First-principles data

## CoNi3Pt4 [C2/m, #12]
EAM (force field) results
cell volume per atom: 12.7 Å^3/atom

## Nb2SbO7F [Cmmm]
SevenNet-l3i5 (machine-learned potential) results
cell volume per atom: 12.5 Å^3/atom

## Sc4GeTe3 [Pm-3m], +2% biaxial strain in the (001) plane
PET-MAD-S 1.6 (machine-learned potential) results
cell volume per atom: 25.3 Å^3/atom

## CdCl6K4 [R-3c, #167], under biaxial strain of -1.5% in the (0001) plane
hybrid DFT (HSE06) results
cell volume per atom: 29.0 Å^3/atom
experimental value: unstrained CdCl6K4 (R-3c): volume = 28.19 Å³/atom (diffraction)

## Ba2HfGeO6 [P4/mmm]
DFT-LDA results
cell volume per atom: 13.0 Å^3/atom

## BaHf2O6Pb [Fm-3m, #225]
DFT-LDA results
cell volume per atom: 13.7 Å^3/atom

## CdPb2Se4Sn [P3m1, #156]
DFT (PBEsol) results
cell volume per atom: 34.3 Å^3/atom

## Al6Ta3V2 [Cmmm, #65]
DFT (PBEsol) results
cell volume per atom: 15.5 Å^3/atom